GGA-PBEsol predicts that neutral interstitial F in Ge8S3SeTe4 [P1] (32-atom host supercell) has a computed largest energy gap near the Fermi level of 0.486 eV and a computed energy of the lowest unoccupied state relative to the highest occupied state of 0.000 eV.
DD-PBE0 gives a neutral P-site vacancy (next to 4 S) in LaTl2P2S7 [C2/m] (24-atom host supercell) (remark: doubtful) a computed largest energy gap near the Fermi level of 1.073 eV, a net spin magnetization integrated over the cell of 0.000 Bohr magnetons and a highest spin moment of any atom of 0.000 Bohr magnetons.
DFT-LDA predicts that Cd substituting for Li in CsLi2H6N3 [Cmcm] (25% Cd) has a computed largest energy gap near the Fermi level of 1.473 eV and a computed energy of the lowest unoccupied state relative to the highest occupied state of 0.000 eV.
r2SCAN meta-GGA predicts that Zn3S2Te [Imm2] has a computed largest energy gap near the Fermi level of 1.685 eV and a computed energy of the lowest unoccupied state relative to the highest occupied state of 1.685 eV.
HSE06 hybrid DFT predicts that a neutral In-on-Al antisite in In2AlP3 [C2221] (24-atom cell) has a computed largest energy gap near the Fermi level of 2.119 eV and a computed energy of the lowest unoccupied state relative to the highest occupied state of 2.119 eV.
HSE06 hybrid DFT gives H incorporated on the O sublattice in scheelite-type YVO4 (12.5% H substitution) a computed largest energy gap near the Fermi level of 2.762 eV, a computed energy of the lowest unoccupied state relative to the highest occupied state of 2.762 eV, a net spin magnetization integrated over the cell of 1 Bohr magnetons and a highest spin moment of any atom of 0.783 Bohr magnetons. In experiments on undoped YVO4 (zircon, I41/amd), the band gap is 3.8 eV (single crystal, optical absorption and reflectance).
HSE06 hybrid DFT predicts that a neutral Mg-on-Zn antisite (site 1 of 3) in MgZn5O6 [C2/m] (36-atom cell) has a computed largest energy gap near the Fermi level of 3.249 eV and a computed energy of the lowest unoccupied state relative to the highest occupied state of 3.249 eV.
HSE06 hybrid DFT predicts that a neutral Al-on-Ga antisite (site 4 of 5) in Ga5Al3P5As3 [P1] (32-atom host supercell) has a computed largest energy gap near the Fermi level of 1.155 eV and a computed energy of the lowest unoccupied state relative to the highest occupied state of 1.155 eV.
HSE06 hybrid DFT gives a neutral N vacancy (site 5 of 6) in Y2Sc3AlN6 [Pm] (24-atom cell) a computed largest energy gap near the Fermi level of 0.580 eV and a computed energy of the lowest unoccupied state relative to the highest occupied state of 0.000 eV.
r2SCAN+rVV10 gives Li incorporated on the Mo sublattice (site 1 of 2) in alpha-NiMoO4 [C2/m] (on 1 of 4 sublattice sites) a computed largest energy gap near the Fermi level of 0.672 eV and a computed energy of the lowest unoccupied state relative to the highest occupied state of 0.672 eV. Experiment gives undoped NiMoO4 (C2/m) a band gap of 2.2 eV.
AM05 predicts that In2B25P27 [Imm2] (close pair) has a computed largest energy gap near the Fermi level of 0.303 eV and a computed energy of the lowest unoccupied state relative to the highest occupied state of 0.303 eV.
vdW-DF-cx predicts that Bi incorporated on the Pt sublattice (site 2 of 2) in HfPt3S8 [C2/m] (on 1 of 9 sublattice sites) has a computed largest energy gap near the Fermi level of 0.282 eV and a computed energy of the lowest unoccupied state relative to the highest occupied state of 0.000 eV.